Simulation summary

We ran r²SCAN on TlTiO(PO4) in Pna21 and found that its bulk elastic modulus is 90 GPa.
We ran r²SCAN on Fe3Ga in Pm-3n and found that its C11 is 329 GPa, its C12 is 51.3 GPa and its C44 is 22.1 GPa.
Experiment gives AlF3 (R-3c) a bulk modulus of 53.06 GPa (powder, 295 K, diamond-anvil X-ray diffraction). When α-AlF₃ is calculated with r²SCAN, the slope of Eg versus pressure is 159 meV/GPa, the theoretical derivative of the band gap with respect to ln V is -6.11 eV, the theoretical hydrostatic deformation potential of the lowest direct gap (dE/d ln V) is -6.11 eV and the incompressibility K is 38.5 GPa.
When BaMnCm₂S₅ in I4/mcm, No. 140 is calculated with r²SCAN, the atomic volume is 23.2 Å3/atom.
When MoK₂O₃S in C2/m, No. 12 is calculated with r²SCAN, the G-modulus is 7.3 GPa, the elastic modulus (E) is 20.1 GPa, the Poisson coefficient is 0.37, the mass density is 2.95 g/cm3, the incompressibility K is 25.4 GPa and the AU is 14.
We ran r2SCAN+U on Mn₃Cu₃Te₂O₁₆ in Cm, No. 8 and found that its net magnetic moment μ is 0.08 μB/atom.
When AlCrMo in I4mm, No. 107 is calculated with r²SCAN, the reflectance at 450 nm is 51 %, the reflectance at 550 nm is 57 %, the reflectance at 633 nm is 55 % and the reflectance at 650 nm is 55 %.
We ran r²SCAN on Al₄Ag₄Mg₅ in I4/m, No. 87 and found that its shortest Ag–Al distance is 2.66 Å and its shortest Mg–Ag distance is 2.73 Å.